First-principles data

Within PBEsol, monoclinic As2BaMg2 (C2/m, no. 12) is found to have a B_0 of 49 GPa.

Within PET-OMat-S (machine-learned potential), orthorhombic Mo2NbW (Cmmm, no. 65) is found to have a B_0 of 241 GPa.

Within PET-OMAD-S (machine-learned potential), cubic C3Ge5 (P-43m, no. 215) is found to have a B_0 of 132 GPa.

cubic Mg3O4Sr (Pm-3m, no. 221) was studied in r2SCAN, where its B_0 equals 133 GPa.

As measured, Ir0.5Pt0.5 (fcc solid solution, Fm-3m) has a bulk modulus of 321 GPa (300 K, synchrotron XRD in diamond anvil cell). Within PET-OMAD-S (machine-learned potential), tetragonal IrPt (P4/mmm, no. 123) is found to have a B_0 of 298 GPa.

Within LDA, tetragonal Al2As2InP (I-4m2, no. 119) is found to have a B_0 of 74 GPa.

Measurements on LiBr (Fm-3m) find a bulk modulus of 23.52 GPa (298 K, isothermal). Within PBEsol, rock-salt LiBr (Fm-3m) is found to have a B_0 of 29 GPa.

tetragonal Mg2O3Zn (I4/mmm, no. 139) was studied in PBEsol, where its B_0 equals 168 GPa.

Experimentally, B2Ti (P6/mmm) has a bulk modulus of 237 GPa. AlB2-type B2Ti was studied in PBEsol, where its B_0 equals 266 GPa.

Within PET-MAD-S 1.6 (machine-learned potential), trigonal Be2P2Pb (P-3m1, no. 164) is found to have a B_0 of 72 GPa.

TaVWC2 (R3m) was studied in PBEsol, where its B_0 equals 303 GPa.

Within PBEsol, ZrCoP (F-43m) is found to have a B_0 of 184 GPa.

TiTaCN (P4/mmm) was studied in PBEsol, where its B_0 equals 321 GPa.

Within PBEsol, hexagonal Cu2La (P6/mmm, no. 191) is found to have a B_0 of 75 GPa.

Within PBEsol, D022 Al3Ta (I4/mmm, no. 139) is found to have a B_0 of 139 GPa.

Within PBEsol, tetragonal LaSr (P4/mmm, no. 123) is found to have a B_0 of 20 GPa.

tetragonal CNNbTi (I41md, no. 109) was studied in PBEsol, where its B_0 equals 302 GPa.

rhombohedral ClO3Rb (R3m, no. 160) (on the lattice of RbO3Br) was studied in PBEsol, where its B_0 equals 15 GPa.

In the lab, unstrained BP (zinc blende, F-43m) shows a bulk modulus of 174 GPa (powder, 300 K, XRD in diamond anvil cell). zinc-blende BP (-1% uniaxial strain along [111]) was studied in PBEsol, where its B_0 equals 175 GPa.

L12 Pt3Sc (Pm-3m) was studied in PET-OMAD-S (machine-learned potential), where its B_0 equals 201 GPa.

Measurements on Be (P63/mmc) find a bulk modulus of 110 GPa (hcp, 298 K, annealed). hexagonal Be (P63/mmc, no. 194) was studied in PBEsol, where its B_0 equals 124 GPa.

Within PBEsol, kotulskite (PdTe) is found to have a B_0 of 116 GPa.

Ca3MgGe2 (Pn-3m) was studied in PET-OMAD-S (machine-learned potential), where its B_0 equals 37 GPa.

Heusler Au2InY (Fm-3m, no. 225) was studied in PET-OMAD-S (machine-learned potential), where its B_0 equals 100 GPa.

Within PBEsol, tetragonal As2B2GaSb (I-4m2, no. 119) is found to have a B_0 of 98 GPa.

tetragonal BInN2 (P-4m2, no. 115) was studied in PBEsol, where its B_0 equals 220 GPa.

BaSrMg4Sb4 (C2/m) was studied in PET-OMAD-S (machine-learned potential), where its B_0 equals 37 GPa.

chalcopyrite GeMgP2 was studied in PET-OMAD-S (machine-learned potential), where its B_0 equals 67 GPa.

tetragonal ordered Ba0.5Ca0.5S (P4/mmm, no. 123) was studied in PET-OMAD-S (machine-learned potential), where its B_0 equals 51 GPa.

In experiments on CaTe (Fm-3m), the bulk modulus is 41.8 GPa (high-pressure X-ray diffraction). rock-salt CaTe (Fm-3m) was studied in LDA, where its B_0 equals 44 GPa.

cubic ordered K2Te0.75Se0.25 (Pm-3m, no. 221) was studied in PBEsol, where its B_0 equals 15 GPa.

Within PBEsol, chalcopyrite GaLiTe2 is found to have a B_0 of 30 GPa.